Calculated properties

Calculations on Al2Fe8Si (C2/m, monoclinic) with r²SCAN, with independent particles yield an extinction coefficient κ of the film at a wavelength of 248 nm of 1.97 and an index of refraction of the film at 248 nm of 1.73.
Calculations on a (10-10)-oriented Fe3InSn2 surface (P6/mmm, hexagonal) with DFT-r2SCAN yield a surface energy γ of 1.19 J/m2.
Calculations on SeSi (Cmc2_1, orthorhombic) (temperature: 600, bands: hse06, carriers: holes, doping: 19) with perturbation theory (r²SCAN) yield an electronic dielectric constant supplied to AMSET of 7.3.
With r²SCAN+rVV10, we obtain for ordered Mg0.25Zn0.75O (Cm, monoclinic) a density ρ of 5.04 g/cm3, a ΔE vs. competing phases of 31 meV/atom and a cohesion energy of 4.26 eV atom⁻¹.
With strained cells' stresses (r²SCAN+rVV10), we obtain for Al2MgN4Si (Pmn2_1, orthorhombic) (temperature: 900, bands: hse06, carriers: holes, doping: 19) a longitudinal elastic modulus (AMSET input) of 364 GPa.
Calculations on Hf2O6Ti (P4_2/mnm, tetragonal) with DFT-r2SCAN yield a r2SCAN-BTE phonon thermal conductivity at 300 K, maximised over all directions of 8.28 W/mK.
Calculations on Ca2O4Ru (P2_1/c, monoclinic) with DFT-r2SCAN yield a volume of 12.6 Å^3/atom. As measured, Ca2O4Ru (Pbca) has a volume of 12.69 Å³/atom (diffraction).
With DD-r²SCANH with spin-orbit coupling, we obtain for CaGeO3 perovskite (Pnma) a calculated E_gap of 5.13 eV.